compound, symmetry, functional, result, experiment
GaZnCuS3, C222_1, DD-r2SCANH with spin-orbit coupling, excess of the smallest direct bandgap over the fundamental bandgap at the DD-r2SCANH level 0.00 eV, -
WC-type VN, P-6m2, LDA, atomic volume 8 A^3/atom, VN (Fm-3m): volume = 8.79 Å³/atom (diffraction)